First-principles data

HSEsol predicts that orthorhombic ordered Zr0.75Ti0.25O2 (Amm2) (at 4 GPa) has a theoretical min. direct gap of 4.440 eV.
revPBE+U gives rhombohedral ZnCl2 (R-3m) a theoretical min. direct gap of 4.449 eV.
GFN1-xTB (tight binding) predicts that TiO2 (Fd-3m) (-0.75% biaxial strain in the (110) plane) has a theoretical min. direct gap of 3.171 eV. Experimentally, unstrained TiO2 (anatase, I41/amd) has a smallest direct gap of 3.5 eV.
PBEsol gives vacancy-ordered double perovskite Cs2TiCl6 (+2.25% shear strain between [110] and [001]) a theoretical min. direct gap of 2.254 eV.
GW (G0W0 from PBEsol) gives monoclinic GeSi2 (C2/m) (+1.5% biaxial strain in the (001) plane) a theoretical min. direct gap of 1.488 eV.
HSE06 gives GaAl3P2As2 (Pm) a theoretical min. direct gap of 2.180 eV.
optB88-vdW predicts that orthorhombic Ta3SbO10 (Pmm2) (+1.2% uniaxial strain along [001]) has a theoretical min. direct gap of 1.598 eV.
HSE06 gives monoclinic ordered HfSnS3.5Se0.5 (Cm) (+3% uniaxial strain along [001]) a theoretical min. direct gap of 0.776 eV.
HSE03 predicts that monoclinic Cu4SiCO6 (C2) has a theoretical min. direct gap of 2.816 eV.
PBE predicts that GaAl3N4 (P-43m) (-1% biaxial strain in the (001) plane) has a theoretical min. direct gap of 3.272 eV. In the lab, GaAl3N4 (alloy, P63mc) shows a band gap of 5.2 eV (film, doped, 295 K, photoluminescence).
HSE06@PBE predicts that monoclinic ordered Sn0.125Ge0.875S0.125Se0.875 (Pm) has a theoretical min. direct gap of 1.307 eV.
PBE predicts that rock salt BaTe (Fm-3m) has a theoretical min. direct gap of 2.004 eV.
PBE predicts that trigonal Sn3S4Se2 (P-3m1) has a theoretical min. direct gap of 1.137 eV.
HSE06@PBE gives orthorhombic Al3B5N8 (Pmm2) (at 4 GPa) a theoretical min. direct gap of 3.990 eV.
HSE06@PBE gives B2NP (Amm2) (at 3 GPa) a theoretical min. direct gap of 1.596 eV.
HSEsol predicts that tetragonal ordered CdS0.5Se0.5 (P4/mmm) (+1.6% uniaxial strain along [001], other dimensions held) has a theoretical min. direct gap of 1.401 eV.
rev-vdW-DF2 predicts that In3AlP4 (Pm) (on the lattice of In3AlAs4) has a theoretical min. direct gap of 0.424 eV. As measured, In3AlP4 (alloy, P63mc) has a band gap of 2.05 eV (nanostructure, 300 K, cathodoluminescence).
PBE predicts that tetragonal WO3 (P-42_1m) has a theoretical min. direct gap of 1.204 eV. Experiment gives WO3 (P21/c) a smallest direct gap of 3.5 eV (direct optical gap, photoelectrochemical).
LDA predicts that monoclinic Li2TeO3 (C2/c) (-3.6% biaxial strain in the (001) plane) has a theoretical min. direct gap of 3.348 eV.
HSE06@PBE gives t-HfO2 (+3% shear strain between [100] and [001]) a theoretical min. direct gap of 6.581 eV. Experiment gives unstrained HfO2 (phase not stated) a smallest direct gap of 5.9 eV.
HSE06@PBE gives cubic ZnSO4 (F-43m) (at 4.5 GPa) a theoretical min. direct gap of 6.890 eV.
PBE gives rock salt AgCl (Fm-3m) (+2% biaxial strain in the (001) plane) a theoretical min. direct gap of 3.301 eV. In experiments on unstrained AgCl (Fm-3m), the smallest direct gap is 5.15 eV (single crystal, direct transition at zone centre).
rev-vdW-DF2 gives orthorhombic PbGePBr (Pmn2_1) a theoretical min. direct gap of 1.018 eV.
HSE06 predicts that wurtzite GaN (at 10 GPa) has a theoretical min. direct gap of 3.609 eV. In experiments on GaN (wurtzite, P63mc) at ambient pressure, the band gap is 3.4 eV (at Γ).